Calculated properties

* monoclinic AsOF (P2_1), (010) biaxial strain, ε = +1%: LDA calculated smallest direct gap 4.236 eV
* cubic indium(I) chloride (Fm-3m): WC calculated smallest direct gap 1.026 eV
* rhombohedral K5H4Cl (R-3m): TPSS calculated smallest direct gap 4.069 eV
* monoclinic C3BrN (P2_1/m), at 4 gigapascals: HSE06+D3 calculated smallest direct gap 4.337 eV, hole mass (harmonic mean over directions) 1.073 m_e
* trigonal Ga4Al4Se7S (P3m1), at 3 gigapascals: HSE06+D3 calculated smallest direct gap 2.122 eV
* trigonal barium titanium selenide (P3m1), shear strain of +1.5% between the [0001] and [11-20] directions: GGA-PBEsol calculated smallest direct gap 0.624 eV [expt.: unstrained BaTiSe3 (P31c): band gap 0.2 eV (lowest absorption edge in polarised infrared transmission)]
* rutile magnesium fluoride (P4_2/mnm), (110) biaxial strain, ε = +1%: r²SCAN calculated smallest direct gap 7.947 eV [expt.: unstrained MgF2 (P42/mnm): band gap 12.4 eV (reflectance)]
* trigonal Cs3RbK2Sb2 (P3m1): HSE06 calculated smallest direct gap 0.858 eV
* cubic CsPbCl3 (Pm-3m): WC calculated smallest direct gap 1.898 eV
* monoclinic C3H5AuClN (P2_1/m): r2SCAN+D3(BJ) calculated smallest direct gap 3.932 eV
* trigonal FrCu3S2 (P-3m1): HSE06 calculated smallest direct gap 3.201 eV, hole mass (harmonic mean over directions) 0.834 m_e
* trigonal In6Te2Se3S (P3m1): rev-vdW-DF2 (remark: doubtful: the gap is so narrow that the bands may be crossed or inverted) calculated smallest direct gap 0.179 eV